Computed values

Calculations on Al$_6$P$_3$AsSb$_2$ [P3m1, No. 156] with HSE06 yield a computed minimum direct energy gap of 1.297 eV and a hole effective mass (harmonic mean over directions) of 0.279 m₀.
With HSE06, we obtain for NbZrW2C4 [P2/m] a mean atomic volume of 10.9 Å³/atom.
With r2SCAN+rVV10, we obtain for Sr$_2$CoAuIn$_4$ [Amm2, No. 38] a D(E) averaged from about 0.2 eV below to about 0.2 eV above E$_F$ of 0.583 states/eV per atom.
With PBEsol+SOC, we obtain for UBi$_2$O$_6$ [P-3m1, No. 164] (+3% equibiaxial strain in (0001), other strain components zero) a hole effective mass (harmonic mean over directions) of 2.261 m₀, a strain energy per atom of 25.93 meV/atom and an average in-plane normal stress (+ tensile, − compressive) of 9.366 GPa.
Calculations on Rh$_6$CoNiAl$_8$ [I4/mmm, No. 139] (ε$_{biax}$ = -1.5% in the (001) plane) with r2SCAN+rVV10 yield a mean atomic volume of 12.5 Å³/atom.
Calculations on Si3As4 [P-43m] with BLYP (remark: without LO-TO splitting) yield a maximum zone-center phonon frequency (no LO-TO splitting) of 389 cm-1.
Calculations on trigonal Al6IrNiPt2 [P3m1, #156] with MACE-MPA-0 (machine-learned potential) yield a VRH shear modulus G of 73.60 GPa, a VRH-averaged elastic modulus E of 190.6 GPa, an elastic modulus C$_{11}$ of 235.8 GPa, an elastic modulus C$_{12}$ of 99.42 GPa, an elastic modulus C$_{13}$ of 110.2 GPa and an elastic modulus C$_{33}$ of 288.6 GPa.
With GGA-PBEsol, we obtain for ScInSe3 [P21/m] a wavenumber of the lowest-lying optical phonon at the Brillouin zone centre (negative if imaginary) of 22.41 cm-1.
With r²SCAN, we obtain for Ca$_2$Rh$_3$Zn [R-3m, No. 166] a mean atomic volume of 17.7 Å³/atom.
Calculations on Pd$_3$Mg [I4/mmm, No. 139] with MACE-MPA-0 (machine-learned potential) yield a mean atomic volume of 15.8 Å³/atom.
With PET-OMat-S (machine-learned potential), we obtain for Ta$_5$Sn$_2$C$_3$ [R-3m, No. 166] a wavenumber of the lowest-lying optical phonon at the Brillouin zone centre (negative if imaginary) of 42.71 cm-1.
Calculations on Cd$_2$HgS$_3$ [Cc, No. 9] with GGA-PBEsol yield an a of 7.165 angstrom, a lattice parameter b of 12.41 angstrom, a c of 7.171 angstrom, a theoretical density of 5.766 g/cm³, an average nearest-neighbor distance of 2.529 angstrom and a lattice angle β of the conventional cell of 109.5 degrees.
Calculations on Ca$_2$Al$_2$Se$_5$ [P-3m1, No. 164] with rSCAN yield a computed bandgap energy of 1.31 eV.
Calculations on Pb$_3$MgS$_4$ [P4/mmm, No. 123] (ε$_{biax}$ = +3% in the (001) plane) with r²SCAN yield a computed minimum direct energy gap of 0.737 eV.
Calculations on MoMnFeZn [F-43m, No. 216] (ε$_{biax}$ = -3% in the (001) plane) with CHGNet 0.3.0 (machine-learned potential) yield a mean atomic volume of 12.9 Å³/atom.
Calculations on SnPtSe$_4$ [C2/m, No. 12] with revTPSS (remark: doubtful: it includes the strain energy of another functional's geometry) yield a ΔH$_f$ of -0.40 eV per atom.
Calculations on Ir$_3$Se$_2$Te$_4$ [C2/m, No. 12] (+0.75% uniaxial deformation along [100]) with v2-sregTM yield a computed bandgap energy of 0.00 eV.
Calculations on Sn8TeSe7 [Cm] with r2SCAN+rVV10 yield a mean atomic volume of 28.0 Å³/atom.
Calculations on AlInB$_8$P$_6$Sb$_4$ [Pm, No. 6] (-2% uniaxial deformation along [010]) with HSE06 yield a maximum first-shell Sb–neighbour separation r$_{max}$ of 2.251 angstrom and a strain averaged over the two transverse directions of 0.333 %.
Calculations on Ag$_2$AlFeCl$_6$I$_2$ [P1, No. 1] (ferromagnetic (010) planes stacked antiferromagnetically) with LDA yield a net magnetization of 0.00 Bohr magnetons per atom.
Calculations on CaZrNb2O8 [I-4m2] (+3% shear strain between [110] and [001]) with HSE06 yield a computed minimum direct energy gap of 4.840 eV, a median ħω of optical transitions of 9.728 eV, a strain energy per atom of 0.624 meV/atom and a shear stress of 0.654 GPa.
Calculations on Ta$_2$GaC [R-3m, No. 166] with HSE12s yield a mean atomic volume of 14.3 Å³/atom.
When C4H8N3O4P (P1) is measured, the volume is 9.61 Å³/atom (293 K, diffraction). Calculations on C4H8N3O4P [P1] with MACE-MPA-0+D3(BJ) (machine-learned potential) yield a mean atomic volume of 10.0 Å³/atom.
In the lab, CoO (Fm-3m) shows an ordered moment of 3.8 μB (for Co, bulk). With WC, we obtain for CoO [F-43m, No. 216] (up-up-down-down antiferromagnetic order) a D(E) averaged from about 0.4 eV below to about 0.4 eV above E$_F$ of 0.833 states/eV per atom, a highest spin magnetic moment among all atomic sites of 1.891 μ_B and an energy relative to the state initialized with parallel spins of -51.53 meV per Co atom.